compound & symmetry & system & theory & remark & result & lab value \\
\hline
Nd$_{2}$NiSb$_{4}$ & P-4m2 & - & r2SCAN & - & ΔE$_{f}$ -0.90 eV/atom & - \\
TaMo$_{7}$ & Im-3m & - & r2SCAN & - & ΔE$_{f}$ -0.07 eV/atom & - \\
Ba$_{4}$AlSi$_{3}$ & Amm2 & - & r2SCAN, from the Fermi surface & - & mean plasma frequency 1.60 eV & - \\
CdZn$_{4}$Te$_{5}$ & P3m1 & - & phonons at Γ and the response to a field (r2SCAN) & - & relative permittivity ε$_{r}$ (static, AMSET input) 10.3; ħω_po 24 meV & - \\
Fe2Be & I4/mcm & (103) surface & r2SCAN & - & work function Φ 4.13 eV & - \\
Ta$_{3}$O$_{7}$F(310) slab & Cmm2 & - & r2SCAN & - & surface formation energy 0.85 J/m2 & - \\
Y$_{4}$GaTe$_{3}$ & P2/c & - & r2SCAN+rVV10 & - & B$_{0}$ 62 GPa & - \\
IrB$_{3}$(10-11) slab & P6$_{3}$/mmc & - & r2SCAN & - & work function Φ 5.07 eV & - \\
chalcopyrite lithium selenoindate & - & - & HSE06 & - & calculated minimum vertical gap between the valence and conduction bands 2.57 eV & LiInSe2 (Pna21): band gap 2.83 eV (300 K, UV-vis-NIR transmission) \\
ScHfSn(21-30) slab & P6$_{3}$/mmc & - & PBEsol & - & surface formation energy 1.41 J/m2 & - \\
ScGe (scandium monogermanide) & Cmcm & (101)-oriented surface & r2SCAN & - & surface formation energy 1.09 J/m2 & - \\
CdZnSeS & R3m & - & r2SCAN+rVV10 & - & calculated E$_{gap}$ 1.08 eV & Cd0.5Zn0.5S0.5Se0.5 (wurtzite, P63mc): band gap 2.43 eV (film, 300 K, optical transmission) \\
DyAlCO & R-3m & - & r2SCAN+rVV10 & - & ΔE$_{f}$ -1.90 eV/atom & - \\
Ga$_{4}$SnSb$_{2}$Te & I-4 & - & HSEsol & - & calculated minimum vertical gap between the valence and conduction bands 0.71 eV; calculated band gap with SOC 0.42 eV; theoretical density 5.59 g/cm3; energy above the convex hull of competing phases 24 meV per atom & - \\
AgCdSb & F-43m & - & r2SCAN+rVV10 & - & theoretical density 7.98 g/cm3; energy above the convex hull of competing phases 70 meV per atom; cohesion energy 2.42 eV/atom; density of states at the Fermi level 0.28 per eV per atom & - \\
TmMn$_{6}$Ga$_{2}$Sn$_{4}$ & P6/mmm & - & r2SCAN & 4f moments left out & largest atomic magnetic moment 3.55 μ_B; saturation magnetic polarisation J$_{s}$ 0.00 T; abs(P(E$_{F}$)) 0.00 %; min(E$_{non}$-FM) − E$_{FM}$ -4 meV per magnetic atom & - \\
LiY$_{4}$Ni$_{3}$ & I4/mmm & - & G0W0 from r2SCAN & - & G0W0 electron lifetime at 2 eV 5.1 fs; inelastic mean free path (IMFP) of 2 eV electrons from G₀W₀ 1.5 nm; inelastic mean free path (IMFP) of 5 eV electrons from G₀W₀ 0.6 nm; τ$_{h}$ at 2 eV (G₀W₀) 4.7 fs; G0W0 hole inelastic mean free path at 2 eV 0.4 nm & - \\
BeHgTe₂ & I4̄2d, No. 122 & - & r2SCAN & - & phononic thermal conductivity κ$_{ph}$ parallel to the crystallographic a axis at 300 K from the BTE at the r2SCAN level 1.73 W m-1 K-1; lattice thermal conductivity along the b axis at 300 K (BTE, r2SCAN) 1.73 W m-1 K-1; phonon thermal conductivity along the c axis at 300 K from r2SCAN Boltzmann transport calculations 1.58 W m-1 K-1; thermal-conductivity-weighted median phonon mean free path at 300 K from r2SCAN BTE calculations 129.5 nm; r2SCAN-BTE orientationally averaged lattice thermal conductivity at 300 K in the isotopically pure limit 1.69 W m-1 K-1; four-phonon (4ph) share of scattering among the phonons responsible for heat transport at 300 K from the Peierls–Boltzmann equation in r2SCAN 22.0 % & - \\
Ba$_{3}$ZnO$_{4}$ & R-3c & temperature: 900, bands: hse06, carriers: holes, doping: 19 & perturbation theory (r2SCAN) & - & electronic dielectric constant supplied to AMSET 4.0 & - \\
Ba2Al3Si & Pmm2 & - & r2SCAN & - & ΔE$_{f}$ -0.37 eV/atom & - \\
Föppl-structure dilithium peroxide & - & gap: HSE06, wavelength: 589, thickness: 500 & r2SCAN with independent particles and HSE06's gap, at 589 nm & - & index of refraction at λ = 589 nm (if hν is below the direct bandgap) 1.66; refractive-index anisotropy Δn at 589 nm (when below the direct energy gap) 0.338 & - \\
Sr3Ga2P4 & C2/c & - & r2SCAN & - & phononic thermal conductivity κ$_{ph}$ parallel to the crystallographic a axis at 300 K from the BTE at the r2SCAN level 2.38 W m-1 K-1; lattice thermal conductivity along the b axis at 300 K (BTE, r2SCAN) 2.47 W m-1 K-1; phonon thermal conductivity along the c axis at 300 K from r2SCAN Boltzmann transport calculations 2.18 W m-1 K-1; thermal-conductivity-weighted median phonon mean free path at 300 K from r2SCAN BTE calculations 47.2 nm; r2SCAN-BTE orientationally averaged lattice thermal conductivity at 300 K in the isotopically pure limit 2.35 W m-1 K-1; four-phonon (4ph) share of scattering among the phonons responsible for heat transport at 300 K from the Peierls–Boltzmann equation in r2SCAN 9.7 % & - \\
ZrNi$_{2}$Zn$_{3}$ & P6/mmm & - & r2SCAN & - & B$_{0}$ 148 GPa & - \\
Ca$_{4}$GeN$_{4}$ & P-1 & - & HSE06, on the structure from r2SCAN & - & electronic contribution to the relative permittivity at the HSE06 level 5.11 & - \\